{"compound": "orthorhombic HfPtPd₂", "space_group": "Cmcm, No. 63", "system": "(001)-oriented surface, film thickness 9.2 Å", "method": "DFT-LDA", "remark": "doubtful: it includes the strain energy of another functional's geometry", "surface energy γ [J m⁻²]": 2.1}
{"compound": "orthorhombic InGa₂Sb₃", "space_group": "Cmc2₁, No. 36", "method": "r2SCAN+rVV10", "volume per atom [Å³ per atom]": 30}
{"compound": "trigonal Sr₂Ca₄La", "space_group": "P3m1, No. 156", "system": "(112̄0)-oriented surface, film thickness 7.8 Å", "method": "DFT (PBEsol)", "WF [eV]": 2.7}
{"compound": "tetragonal SrCaCu₂Cl₈", "space_group": "I422, No. 97", "method": "HSE06 hybrid DFT", "magnetic moment per atom [μ_B/atom]": 0.2}
{"compound": "trigonal Co₂AlSi₂", "space_group": "P3̄m1, No. 164", "system": "Pt-on-Al substitution (Pt_Al), 1 in every 6 substituted", "method": "r2SCAN+rVV10", "remark": "doubtful: it includes the strain energy of another functional's geometry", "ΔE_sub [eV]": 1.8}
{"compound": "rhombohedral AuSn₂Sb", "space_group": "R3̄m, No. 166", "system": "(112̄0)-oriented surface, film thickness 4.2 Å", "method": "r2SCAN+SOC", "WF [eV]": 4.6}
{"compound": "BeZnGe2As4", "space_group": "I-4", "system": "(100) surface, 13.8 Å film", "method": "HISS", "VBM depth below vacuum [eV]": 5.7}
{"compound": "tetragonal ZrPd₅Zn₄", "space_group": "P4/mmm, No. 123", "system": "(110)-oriented surface, film thickness 8.5 Å", "method": "SevenNet-0 (machine-learned potential)", "surface energy γ [J m⁻²]": 1.0}
{"compound": "orthorhombic Al₇P₆As", "space_group": "Imm2, No. 44", "system": "neutral antisite Al on the P sublattice (Al_P) (site 2 of 3), 28-atom host supercell, chemical potentials taken from the elemental phases", "method": "HSE06 hybrid DFT", "remark": "doubtful: it includes the strain energy of another functional's geometry", "formation energy E_f [eV]": 4.7}
{"compound": "MgSc2Sn2", "space_group": "P4/mbm", "method": "TPSS", "density of electronic states g(E) within roughly 0.4 eV on either side of the Fermi level [states/eV per atom]": 0.510}
{"compound": "hexagonal ordered Ba₀.₅Ca₀.₅S", "space_group": "P6₃/mmc, No. 194", "system": "(112̄0)-oriented surface, film thickness 6.2 Å", "method": "PET-OMat-S (machine-learned potential)", "surface energy γ [J m⁻²]": 0.6}
{"compound": "rhombohedral Zr₂Ti₂CrN₅", "space_group": "R3m, No. 160", "system": "neutral antisite Zr on the Cr sublattice (Zr_Cr), 40-atom host supercell, chemical potentials taken from the elemental phases", "method": "r2SCAN+rVV10", "formation energy E_f [eV]": -1.9}
{"compound": "tetragonal BaPtZn₃", "space_group": "I4mm, No. 107", "system": "(100)-oriented surface, film thickness 4.4 Å", "method": "DFT-LDA", "remark": "doubtful: it includes the strain energy of another functional's geometry", "surface energy γ [J m⁻²]": 1.2}
{"compound": "LuB2C2", "space_group": "P4/mbm", "method": "PBEsol+D3(BJ)", "remark": "doubtful: it includes the strain energy of another functional's geometry", "E_form [eV atom⁻¹]": -0.4}
{"compound": "tetragonal ordered LiCl₀.₅Br₀.₅", "space_group": "I4̄2d, No. 122", "method": "DD-r2SCANH", "theoretical maximum gap around the Fermi energy [eV]": 8.406, "theoretical E_LUMO − E_HOMO [eV]": 8.406}
{"compound": "orthorhombic V₃Rh₅", "space_group": "Amm2, No. 38", "system": "neutral vacant vanadium site (Va_V) (site 2 of 3), supercell of 32 atoms", "method": "HSE06 hybrid DFT", "remark": "doubtful: the cells may be in different spin or electronic states, so their differences needn't come from the stated change", "density of electronic states g(E) within roughly 0.4 eV on either side of the Fermi level [states/eV per atom]": 0.477, "net magnetic moment of the simulation cell (spin only) [μ_B]": 12.71}
{"compound": "SrPt2ZnIn", "space_group": "I-4m2", "system": "neutral In-on-Sr antisite, 25-atom cell", "method": "r2SCAN meta-GGA", "mean outward relaxation of the nearest neighbours around the defect [Å]": -0.023, "largest displacement of a host atom [Å]": 0.185}
{"compound": "antifluorite lithia", "system": "(311)-oriented surface, film thickness 5.5 Å", "experiment": "bulk Li2O (Fm-3m): band gap = 8.0 eV", "method": "HSE06 hybrid DFT", "theoretical bandgap energy [eV]": 3.4}
{"compound": "monoclinic Hf₂Ti₃Ge₄", "space_group": "P2₁/c, No. 14", "system": "(010)-oriented surface, film thickness 10.3 Å", "method": "DFT (PBEsol)", "surface energy γ [J m⁻²]": 2.3}
{"compound": "hexagonal Hf₂ZrNbN₄", "space_group": "P6̄m2, No. 187", "system": "(112̄0)-oriented surface, film thickness 4.6 Å", "method": "r2SCAN meta-GGA", "WF [eV]": 3.9}
{"compound": "L12 MnPt₃", "space_group": "Pm3̄m, No. 221", "system": "Pb-on-Mn substitution (Pb_Mn), 1 in every 8 substituted", "method": "r2SCAN meta-GGA", "spin polarization near the Fermi level [%]": 13.25, "net magnetic moment of the simulation cell (spin only) [μ_B]": 32.12, "maximum atom-resolved spin moment [μ_B]": 4.192}
{"compound": "monoclinic Sc₅S₇", "space_group": "C2/m, No. 12", "system": "O-on-S substitution (O_S) (site 4 of 4), 1 in every 21 substituted", "method": "DFT (PBEsol)", "ΔE_sub [eV]": -1.3}
{"compound": "monoclinic dibarium silicate", "space_group": "P2₁/m, No. 11", "system": "(010)-oriented surface, film thickness 14.2 Å", "method": "HSE06 hybrid DFT", "EA [eV]": 1.4}
{"compound": "tetragonal MgMn₂Rh₃", "space_group": "P4/mmm, No. 123", "method": "DFT (PBEsol)", "E_form [eV atom⁻¹]": -0.2}
{"compound": "orthorhombic MgPdAu₆", "space_group": "Fmmm, No. 69", "system": "(110)-oriented surface, film thickness 11.7 Å", "method": "DFT (PBEsol)", "density of electronic states g(E) within roughly 0.2 eV on either side of the Fermi level [states/eV per atom]": 0.347}
{"compound": "Mo3ReS6Te2", "space_group": "Pmm2", "system": "neutral S vacancy (site 3 of 3), 24-atom cell", "method": "HSE06+D3(BJ)", "density of electronic states g(E) within roughly 0.4 eV on either side of the Fermi level [states/eV per atom]": 0.270}
{"compound": "monoclinic Cd₂Zn₃S₂Te₃", "space_group": "Cm, No. 8", "system": "Ga-on-Cd substitution (Ga_Cd) (next to 4 Te), 1 in every 6 substituted", "method": "DFT-LDA", "remark": "doubtful: it includes the strain energy of another functional's geometry", "ΔE_sub [eV]": 0.5}
{"compound": "B20 RuGe", "method": "rSCAN", "theoretical E_LUMO − E_HOMO [eV]": 0.176}
{"compound": "trigonal U₂SbN₂", "space_group": "P3̄m1, No. 164", "system": "(112̄0)-oriented surface, film thickness 7.6 Å", "method": "DFT-LDA", "WF [eV]": 3.6}
{"compound": "monoclinic calcium pyrotantalate", "space_group": "C2/m, No. 12", "system": "Mo-on-Ta substitution (Mo_Ta), 1 in every 6 substituted", "method": "HSE06 hybrid DFT", "remark": "doubtful: two programs disagree under PBEsol", "maximum atom-resolved spin moment [μ_B]": 0.518}
{"compound": "La8Bi2AsP3Te2", "space_group": "C2/m", "method": "PET-OMAD-S (machine-learned potential)", "E_form [eV atom⁻¹]": -1.3}
{"compound": "RuAl6", "space_group": "Cmcm", "system": "Ag substituting for Al (site 3 of 3), 1 in 24", "method": "DFT (PBEsol)", "ΔE_sub [eV]": 0.3}